compound	space group	case	lab value	theory	remark	volume [Å3/atom]
Ge3Si6C	Cm	+1.5% uniaxial strain along [001]	-	GFN1-xTB (tight binding)	-	20.6
zinc-blende BeSe	-	-	-	CHGNet 0.3.0 (machine-learned potential)	-	17.3
Ni4Au	R-3m	-	-	hybrid DFT (HSE06)	doubtful: the cell isn't fully relaxed	13.0
zinc-blende CdO	-	-	CdO (Fm-3m): volume 12.94 Å³/atom (diffraction)	DFT-PBEsol	-	16.1
Ga5PAs2Sb2	Imm2	-	-	SOGGA	-	24.0
Mg4ZnS2TeSe2	Cm	-	-	BEEF-vdW	-	26.1
YHfCu4	P4/mmm	-	-	DFT-PBEsol	-	15.7
Sn4MgS5	R-3m	-	-	HISS	-	23.2
Fe3Sn2Pb	P-6m2	-	-	DFT-PBEsol	-	17.8
CoSbS	P2_13	-	CoSbS (Pmn21): volume 17.15 Å³/atom (diffraction)	DFT (r2SCAN)	-	16.5
GaAl2B2N5	R3m	-0.75% biaxial strain in the (0001) plane	-	DFT-PBEsol	-	8.7
SnPb2CGe2	I-4m2	-	-	hybrid DFT (HSE06)	-	26.0
BaGa3Si	I4mm	-	-	DFT (r2SCAN)	-	21.9
RuAl5	Pmmm	-	-	DFT (LDA)	-	14.6
ScPt2Cd	I-4m2	-	-	r²SCAN+D3(BJ)-ATM+SOC	-	16.8
Y2Zn2AsSbO2	P4mm	-	-	DFT (r2SCAN)	-	18.3
GaBrI2	C2/m	at 4.5 GPa	-	PET-OMAD-S+D3(BJ) (machine-learned potential)	-	28.8
Ta2O5	Pmmn	-2% biaxial strain in the (001) plane	unstrained Ta2O5 (Pmmm): volume 12.73 Å³/atom (diffraction)	r²SCAN+SOC	-	13.4
Cu2PS4	I-42m	-1.2% biaxial strain in the (001) plane	-	r²SCAN+D3(BJ)-ATM	-	18.7
B4P3Sb	P3m1	-	-	PBEsol+D3(BJ)	-	12.7
SrCu2SiSe2Te2	C2	-	-	r²SCAN+rVV10	-	25.4
D022 VNi3	-	-0.8% uniaxial strain along [001]	unstrained VNi3 (I4/mmm): volume 11.31 Å³/atom (diffraction)	BLYP	-	11.7
MgZr3C	Pm-3m	-	-	DFT-PBEsol	-	18.9
Ti3CrN4	Pm-3m	-	-	hybrid DFT (HSE06)	-	9.2